DFT results

## CuAuTe3 (C2/c)
r2SCAN results
atomic volume: 28.6 A^3/atom

## A15 Mo3Al (Pm-3n), (111) surface
r2SCAN results
workfunction: 4.10 eV

## CaF2-type NiSi₂
r2SCAN results
atomic volume: 13.0 A^3/atom
lab value: volume 13.17 Å³/atom (diffraction)

## Pt₂InSe₃ (P3̄m1)
r2SCAN+rVV10 results
K0: 64 GPa

## Sr₄SnN₄ (P1̄)
r2SCAN+rVV10 results
E_form: -0.76 eV atom⁻¹

## HoCoGe₃ (Cmmm)
anisotropic Eliashberg theory in r2SCAN results
r2SCAN superconducting critical temperature from the anisotropic Eliashberg equations: 4.1 K

## InRuO₄ (P2/c)
Meep, on r2SCAN with the gap of HSE06 results
wire-grid PER at 365 nm: 13.0 dB
wire-grid transmittance T at λ = 365 nm: 72 %

## NaRuO2 (C2/m)
r2SCAN results
E_form: -1.31 eV atom⁻¹

## SrGa₂Te₄(023) surface (Cccm)
r2SCAN results
remark: may be polar
surface formation energy: 0.32 J/m2

## ScCoGa₃ (Pnma)
r2SCAN results
net magnetic moment μ: 0.00 Bohr magnetons per atom

## UHf₃N₄ (R3̄m)
r2SCAN, for the best-conducting or the mean polarisation results
remark: above a zero of ε1 at 3.35 eV that is too damped to count
lowest plasmon resonance energy (max-conductivity or avg. polarization): 17.02 eV

## Y₂CTe (R3̄m)
r2SCAN results
net magnetic moment μ: 0.00 Bohr magnetons per atom

## KMgAs (P4/nmm)
r2SCAN results
atomic volume: 26.8 A^3/atom

## RaCu2O2 (I41/amd), (100) surface
r2SCAN results
IP: 3.19 eV

## α-KNO₃ (Pnma)
HSE06 results
calculated minimum vertical gap between the valence and conduction bands: 4.96 eV

## RbCrUO₆ (P2₁/c)
r2SCAN+U results
rigidity modulus: 21 GPa
elastic modulus (E): 53 GPa